DFT results

Compound	Symmetry	Case	expt.	Theory	Remark	Result
Ga3Al2N4P	No. 160	biaxially strained by -0.5% in the (10-10) plane	-	HSE06	-	D(E) averaged from about 0.2 eV below to about 0.2 eV above E_F 0.047 states/eV per atom; energy difference ΔE with respect to the unstrained lattice 0.690 meV/atom; average in-plane stress (σ_xx + σ_yy)/2 (tensile > 0) -1.789 GPa
SrCuCl4	No. 140	-	-	HSE06	not the ground state; doubtful	hole effective mass (harmonic mean over directions) 0.955 m0
YPd	No. 63	uniaxial [010] strain of -1.2%	-	PBEsol	-	lowest zone-center optical phonon frequency (negative if imaginary) 94.41 cm^-1
RhCuAg4	No. 47	-	-	r2SCAN	without LO-TO splitting	ω_max(Γ) 193 cm^-1
TiTaGaAl	Pmmm	-	-	HISS	-	transverse sound velocity v_t of the polycrystalline aggregate 3.271 km s⁻¹; Debye temperature from elastic constants 430.5 K
MgPo	No. 216	-	-	PET-MAD-S 1.6 (machine-learned potential)	-	K_0 31 GPa
NbPt3	No. 194	-	NbPt3 (P21/m): volume = 15.35 Å³/atom (diffraction)	PBEsol	-	V/N 15.4 Å³/atom
Na2TeI6	P-31m	-	-	r2SCAN+rVV10	doubtful	hole effective mass (harmonic mean over directions) 1.815 m0
4Hb-TaS2	No. 194	biaxially strained by +1% in the (0001) plane	-	r2SCAN+D3(BJ)-ATM	-	D(E) averaged from about 0.4 eV below to about 0.4 eV above E_F 0.531 states/eV per atom; energy difference ΔE with respect to the unstrained lattice 3.014 meV/atom; average in-plane stress (σ_xx + σ_yy)/2 (tensile > 0) 2.419 GPa
CuMgAs	No. 186	-	CuMgAs (P4/nmm): volume = 16.31 Å³/atom (diffraction)	HSE06	-	V/N 19.7 Å³/atom
LaCeTiAlO6	No. 146	-	-	MACE-MPA-0 (machine-learned potential)	doubtful: the cell is unstable against strain in DFT	G_Hill 57.63 GPa; polycrystalline Young's modulus (Hill) 156.1 GPa; Poisson's ratio (Voigt–Reuss–Hill average) 0.354; longitudinal wave speed c_L in a polycrystal 6.307 km s⁻¹; transverse sound velocity v_t of the polycrystalline aggregate 2.997 km s⁻¹; Debye temperature from elastic constants 442.9 K
Pb3Zn2S2Te3	No. 8	-	-	TASK	-	hole effective mass (harmonic mean over directions) 0.618 m0